Calculated properties

compound & space group & case & theory & remark & result & measured \\
\hline
CdCr4FeS8 & No. 216 & - & DFT (PBE) & not the ground state & D(E) averaged from about 0.4 eV below to about 0.4 eV above E_F 0.379 states/eV per atom; spin polarisation of the electronic states near the Fermi level -28.31 %; largest local spin magnetic moment μ_spin 3.093 Bohr magnetons & - \\
HgNd2O6Si & No. 123 & - & MACE-MPA-0 (machine-learned potential) & - & lowest zone-centre optic mode frequency (negative when imaginary) -366.6 cm^-1 & - \\
ordered GeS0.5Se0.5 & - & 2D sheet, -1% in-plane biaxial strain & DFT (PBE) & - & calculated bandgap energy 1.28 eV & - \\
La2LuAlO6 & R-3 & -0.75% biaxial strain in the (0001) plane & DFT (PBE) & - & volume per atom 12.8 Å^3/atom & - \\
In2O3 & No. 61 & shear strain of +0.75% between the [100] and [001] directions & MACE-MPA-0 (machine-learned potential) & - & elastic strain energy 0.161 meV per atom; shear stress 0.529 GPa & - \\
HfZrSi2O8 & I-4m2 & +3% biaxial strain in the (001) plane & DFT-LDA & - & lowest zone-centre optic mode frequency (negative when imaginary) 158.1 cm^-1 & - \\
ordered Ta0.25Nb0.75N & No. 6 & -0.5% axial strain in the [010] direction & PET-OMat-S (machine-learned potential) & - & volume per atom 13.3 Å^3/atom & - \\
HfO4Si & No. 46 & - & DFT (PBE) & - & formation energy -3.02 eV atom⁻¹ & HfO4Si (I41/amd): formation enthalpy = -2050 kJ/mol (powder, 298 K, drop solution calorimetry) \\
ordered Sn0.5Si0.5O2 & No. 4 & -0.5% (010) biaxial strain & DFT (PBE) & doubtful & harmonic average of the effective mass of holes over crystal directions 4.380 m_0 & - \\
BiO3Tl & No. 57 & keeping the TlVO3 lattice & SevenNet-l3i5 (machine-learned potential) & without LO-TO splitting & highest Γ-point phonon frequency 540 cm^-1 & - \\
CoPW & No. 62 & +1.5% (001) biaxial strain & CHGNet 0.3.0 (machine-learned potential) & doubtful: it relaxed to a cell whose proportions differ from the given one's by over 8% & elastic strain energy 2.298 meV per atom; average in-plane stress (tensile positive) 1.915 GPa & - \\
HfO8Ti2Zr & No. 44 & - & DFT (PBEsol) & - & harmonic average of the effective mass of holes over crystal directions 2.311 m_0 & - \\
InS4SnTa2 & No. 187 & - & DFT (PBEsol) & - & calculated density 7.366 g cm⁻³; average nearest-neighbor distance 2.540 angstrom; cell length a 3.285 angstrom; c-axis length 34.92 angstrom; mean distance d_avg of the 2 nearest atoms from the In site 2.827 angstrom & - \\
CO4Si & No. 216 & - & DFT (PBEsol) & - & Poisson's ratio (Voigt–Reuss–Hill average) 0.330; polycrystalline longitudinal sound velocity 11.38 km/s; transverse elastic wave velocity in the polycrystal 5.735 km/s; Θ_D (elastic) 806.5 K & - \\
FH6NaO6Te & No. 146 & - & DFT-LDA & - & calculated bandgap energy 3.12 eV & - \\
Se & No. 154 & - & r²SCAN+D3(BJ) & - & calculated density 4.606 g cm⁻³; average nearest-neighbor distance 2.352 angstrom; c-axis length 4.859 angstrom; mean distance d_avg of the 2 nearest atoms from the Se site 2.352 angstrom & Se (phase not stated): density = 4.79 g/cm³ (one of several solid forms) \\
Ga2SeS & - & sheet & PBE+D3(BJ) & doubtful & valence band maximum below the vacuum level 6.20 eV & - \\
AlGaO3 & No. 161 & +3.6% (0001) biaxial strain & r2SCAN meta-GGA & - & calculated bandgap energy 4.04 eV & AlGaO3 (alloy, R-3c): band gap = 6.45 eV (film, XPS energy-loss onset) \\
MoNbTe4 & No. 8 & - & SevenNet-l3i5 (machine-learned potential) & doubtful: it includes the strain energy of another functional's geometry & formation energy -0.34 eV atom⁻¹ & - \\
AgB2C2Li & No. 164 & - & DFT (PBEsol) & - & formation energy 0.02 eV atom⁻¹ & - \\
CuCa2GaSe4 & I-42m & - & PET-OMat-S (machine-learned potential) & - & volume per atom 28.7 Å^3/atom & - \\
H2Mg2O3 & - & 2D sheet, +1.5% in-plane biaxial strain & DFT (PBEsol) & - & lowest zone-centre optic mode frequency (negative when imaginary) 133.8 cm^-1 & - \\
IrO4W & No. 47 & -1% axial strain in the [100] direction & MACE-MPA-0 (machine-learned potential) & doubtful: it relaxed to a cell whose proportions differ from the given one's by over 8% & volume per atom 11.7 Å^3/atom & - \\
tetradymite-type Sb2SeTe2 & - & +0.75% axial strain in the [11-20] direction & B3LYP & doubtful: the step to a band edge, which was taken from another method's bands, may not hold here & calculated bandgap energy 0.00 eV & unstrained Sb2SeTe2 (R-3m): band gap = 0.34 eV (296 K, optical transmission) \\
SSeZr & - & 2D sheet & MACE-MPA-0 (machine-learned potential) & - & in-plane ⟨Y_2D⟩ 63.69 N/m & - \\
Y2Sc2InGa2N7 & Imm2 & -1% biaxial strain in the (010) plane & MACE-MPA-0 (machine-learned potential) & - & elastic strain energy 2.643 meV per atom; average in-plane stress (tensile positive) -3.546 GPa & - \\
GeI2 & No. 136 & keeping the SnI2 lattice & DFT (PBE) & - & average nearest-neighbor distance 3.122 angstrom; mean distance d_avg of the 6 nearest atoms from the Ge site 3.194 angstrom & - \\
Al2O6ScY & No. 164 & - & GW (G0W0@PBE) & - & calculated minimum direct energy gap 6.144 eV & - \\
AsBiCd5P2Zn & No. 38 & +1.5% (001) biaxial strain & MACE-MPA-0 (machine-learned potential) & - & elastic strain energy 1.952 meV per atom; average in-plane stress (tensile positive) 0.759 GPa & - \\
Pd6GeSi2 & P-6 & - & SevenNet-0 (machine-learned potential) & - & second-order elastic constant C44 31.53 GPa & - \\
wurtzite GaP & - & +2.4% axial strain in the [11-20] direction & GFN1-xTB (tight binding) & - & volume per atom 22.8 Å^3/atom & unstrained GaP (F-43m): volume = 20.24 Å³/atom (diffraction) \\
CuSi2Zr & No. 129 & -3% (001) biaxial strain & LDA (VWN) & - & calculated bandgap energy 0.00 eV & - \\